DFT results

GFN1-xTB (tight binding) gives hexagonal diamond Si (remark: without LO-TO splitting) a highest Γ-point phonon frequency of 439 1/cm. Experimentally, it has a highest zone-centre phonon of 516 cm⁻¹ (4-layer polytype, powder, Raman at room temperature).
revPBE gives rhombohedral HfAuTeSe (No. 160) (at 8 GPa) an electronic DOS in a window of about ±0.2 eV centered on the Fermi energy of 0.583 states/eV per atom and a mean carrier speed at the Fermi energy of 5.059 10⁵ m/s.
GGA-PBEsol predicts that a 2D form of Bi2Se3 (+0.8% biaxial strain in its plane) has an energy relative to the unstrained structure of 0.483 meV atom⁻¹ and an average in-plane stress (tensile positive) of 0.253 N/m.
PBE+D3(BJ) predicts that hexagonal WMoS2Se2 (No. 187) (+1% biaxial strain in the (0001) plane) (remark: without LO-TO splitting) has a highest Γ-point phonon frequency of 450 1/cm.